Computed values

Cs$_2$Hg$_3$S$_4$ in Ibam, no. 72 (lattice parameters and atomic positions from r2SCAN+rVV10) was studied in an optimally tuned hybrid with spin-orbit coupling, where its calculated bandgap equals 3.36 eV. Experiment gives it a band gap of 2.81 eV (direct).
CeRhAs in Pnma, no. 62 was studied in LDA, where its elastic constant C$_{33}$ equals 241 GPa, its elastic constant C$_{44}$ equals 43.7 GPa and its elastic constant C$_{66}$ equals 47.1 GPa.
calcite-type iron borate was studied in r2SCAN (remark: the highest of several in any direction; with HSE06's ε∞), where its longitudinal-optical (LO) phonon frequency at the Brillouin zone center equals 1388 cm-1.
tetragonal strontium tungstate was studied in PBE0, where its formation energy from the elements equals -2.70 eV/atom. Experimentally, it has a formation enthalpy of -398.3 kcal/mol (298 K).
Within HSE06, B1 yttrium nitride is found to have a calculated minimum direct band gap of 1.54 eV. In experiments on it, the smallest direct gap is 1.45 eV (powder, optical absorption edge).
T′-neodymium cuprate in I4/mmm, no. 139 was studied in PBE, where its mean atomic volume equals 14.0 Å3/atom. In experiments on Nd2CuO4 (I4/mmm), the volume is 13.45 Å³/atom (20 K, diffraction).
Tl3PS4 in Pnma (on the r2SCAN+rVV10 structure) was studied in an optimally tuned hybrid with spin-orbit coupling, where its calculated bandgap equals 2.73 eV. Measurements on it find a band gap of 2.2 eV (from P K emission and absorption edges, error 0.3 eV, X-ray emission and absorption).
perovskite potassium copper fluoride in I4/mcm, no. 140 was studied in r2SCAN+D3, where its formation energy from the elements equals -2.40 eV/atom.
zinc-blende boron nitride was studied in HSEsol, where its calculated bandgap equals 5.72 eV. Measurements on BN (F-43m) find a band gap of 6.4 eV (zincblende, 300 K, indirect).
D03 triiron aluminide was studied in r2SCAN+D3, where its Fe spin moment equals 2.62 μ_B. Experiment gives it an ordered moment of 1.5 μB (for Fe).
Nb (niobium) in Im$\bar{3}$m, no. 229 was studied in HSEsol, where its mean atomic volume equals 17.5 Å3/atom. In experiments on it, the volume is 17.98 Å³/atom (diffraction).
Within MACE-MPA-0 (a learned potential that was trained on PBE), at its own relaxed structure and not DFT's, wurtzite magnesium telluride is found to have a mean atomic volume of 34.5 Å3/atom. As measured, it has a volume of 32.42 Å³/atom (diffraction).
chromium germanium carbide MAX phase in P6$_3$/mmc, no. 194 was studied in PBEsol, where its compression modulus equals 208 GPa. Experimentally, it has a bulk modulus of 169 GPa (anvil cell compression).
Within BLYP, euclase (BeAlSiO$_4$(OH)) is found to have a compression modulus of 140 GPa. Experimentally, BeAlSiO4(OH) (P21/c) has a bulk modulus of 159 GPa (euclase, single crystal, isothermal, pressure derivative assumed 4, static compression).
Ti$_2$GeC MAX phase was studied in BEEF-vdW, where its elastic constant C$_{33}$ equals 290 GPa, its elastic constant C$_{44}$ equals 119 GPa and its elastic constant C$_{66}$ equals 104 GPa.
Within rVV10, Co$_2$B (dicobalt boride) in I4/mcm, no. 140 is found to have a formation energy from the elements of -0.20 eV/atom.
Within LDA, W$_{18}$O$_{49}$ (violet tungsten oxide) in P2/m, no. 10 is found to have a formation energy from the elements of -2.49 eV/atom. Measurements on W18O49 (P2/m) find a formation enthalpy of -13800 kJ/mol (monoclinic).
Within BLYP, perovskite barium zirconium sulfide in Pnma, no. 62 is found to have a formation energy from the elements of -1.94 eV/atom.
Within HSE06+D3, CsMnBr$_3$ (cesium manganese bromide) in P6$_3$/mmc, no. 194 is found to have an elastic constant C$_{33}$ of 44.1 GPa, an elastic constant C$_{44}$ of 3.3 GPa and an elastic constant C$_{66}$ of 10.8 GPa. As measured, it has a C33 of 39.3 GPa (single crystal, 298 K, ultrasonic phase comparison) and a C44 of 2.9 GPa (single crystal, 298 K, ultrasonic phase comparison).
cubic STO (geometry: r2SCAN) was studied in RPA, where its E$_{coh}$ equals 6.10 eV/atom.
Within vdW-DF3-opt2, zinc-blende gallium arsenide is found to have a compression modulus of 64 GPa. As measured, it has a bulk modulus of 75.5 GPa (zincblende, 300 K).
Within vdW-DF-cx, bixbyite yttria is found to have a calculated minimum direct band gap of 4.23 eV. In the lab, it shows a band gap of 5.6 eV (cubic).
Within vdW-DF3-opt2, theta-Fe$_4$Al$_{13}$ is found to have a cell parameter a of 15.350 Å, a b lattice parameter of 7.994 Å, a lattice constant c of 12.379 Å and a unit cell parameter beta of 107.70 degrees. Experimentally, it has a = 15.495, b = 8.084, c = 12.491 Å (monoclinic, powder XRD, on the paper's own axes).
rock-salt vanadium monoxide in Fm$\bar{3}$m, no. 225 was studied in r2SCAN+rVV10, where its mean atomic volume equals 9.6 Å3/atom. Experimentally, VO (Fm-3m) has a volume of 8.74 Å³/atom (diffraction).